{"formula": "BiO2", "sg": "C2/c, no. 15", "xc": "SCAN0", "computed band gap [eV]": 3.22, "measured": "optical gap = 2.0 eV (monoclinic, powder, UV-Vis diffuse reflectance)"}
{"formula": "BaNiO3", "sg": "P63mc, no. 186", "case": "+1.5% uniaxial strain along [11-20]", "xc": "HSE06", "computed band gap [eV]": 3.25}
{"formula": "Mn2AlB2 MAB phase", "case": "-2% uniaxial strain along [100]", "xc": "PBEsol", "computed band gap [eV]": 0.00, "measured": "unstrained Mn2AlB2 (Cmmm): band gap = 0 eV (metallic, no gap)"}
{"formula": "Mn2N", "sg": "P63/mmc, no. 194", "case": "+2.4% biaxial strain in the (0001) plane", "xc": "PBEsol+DMFT", "computed band gap [eV]": 0.00}
{"formula": "LaSbO3", "sg": "R3m", "xc": "HSE06", "computed band gap [eV]": 4.77}
{"formula": "AlB2P2As", "sg": "I-4m2, no. 119", "case": "-1% biaxial strain in the (001) plane", "xc": "evGW0@r²SCAN", "computed band gap [eV]": 1.33}
{"formula": "MgZn2WO6", "sg": "R3, no. 146", "xc": "QSGW", "computed band gap [eV]": 5.38}
{"formula": "LuAl2N3", "sg": "Imm2, no. 44", "xc": "revTPSS", "computed band gap [eV]": 2.08}